DFT results

r²SCAN+rVV10 gives demicheleite-(Cl) (BiSCl) a density of 5.95 g/cm³, an energy above competing phases of -36 meV/atom and a cohesive energy of 3.14 eV/atom. Measurements on it find a density of 6.04 g/cm³ (298 K, X-ray).
r²SCAN+rVV10 predicts that tetragonal Rb2CsBr3 (I4/mmm) has a density of 3.53 g/cm³, an energy above competing phases of 26 meV/atom and a cohesive energy of 3.13 eV/atom.
r²SCANh gives cubic WHgRa2O6 (Fm-3m) a computed least direct gap of 4.01 eV, a density of 10.00 g/cm³ and an energy above competing phases of 34 meV/atom.
HSE06 gives orthorhombic SnCu2Cs2Se4 (C222) a computed least direct gap of 1.38 eV, a density of 5.25 g/cm³ and an energy above competing phases of 38 meV/atom.
PBE0 gives NaH2PO4 (Fdd2) a volume of 10.3 Å³/atom. Experimentally, NaH2PO4 (P21/c) has a volume of 11.51 Å³/atom (diffraction).
HSE06 predicts that NbOF3 (C2) has a computed least direct gap of 5.70 eV.
HSE06 gives alpha-BiB3O6 (C2) an energy of formation of -2.21 eV/atom.
r2SCAN predicts that Cs2PdBr4 (Cmce) has a volume of 37.5 Å³/atom.
r²SCANh gives rhombohedral Mg2SiS4 (R-3) (no spin) a computed least direct gap of 4.26 eV and a density of 1.97 g/cm³.
r2SCAN predicts that Au2P7 (C2/m) has an energy of formation of -0.09 eV/atom.
r²SCAN+U predicts that rhombohedral Fe2ZnO4 (R-3m) has a gain of the lowest order found, collinear or not, over the try's own of 15.2 meV per magnetic atom, a gain of a non-collinear order with the crystal held of 17.4 meV per magnetic atom, an angle between the nearest spins that lie on no one line of 120 °, a gain of a non-collinear order over the lowest collinear one of 15.2 meV per magnetic atom, a gain of a non-coplanar order over the lowest flat or collinear one of 0.0 meV per magnetic atom and a lead of the lowest order, collinear or not, over parallel spins of 188 meV per magnetic atom.
r²SCAN+rVV10 gives monoclinic Hg2GeF6 (C2/m) an energy of formation of -2.11 eV/atom.
r2SCAN predicts that Li4V2O7 (C2/m) has an energy of formation of -2.54 eV/atom.
r2SCAN predicts that tetragonal CoCe2BaS5 (I4/mcm) has a volume of 23.4 Å³/atom. When it is measured, the volume is 23.47 Å³/atom (diffraction).
PBE predicts that cubic InMnCu2 (Fm-3m) has a largest atomic moment of 3.65 μB, a magnetisation of 0.73 T, a size of the spin polarisation at Fermi level of 12 % and a lead of parallel spins over the best other order of 80 meV per magnetic atom. Measurements on it find a saturation magnetisation of 0.77 T (low temperature, T to 0 K).
r²SCANh predicts that monoclinic Lu2S2ICl (P2/c) has an energy of formation of -2.27 eV/atom.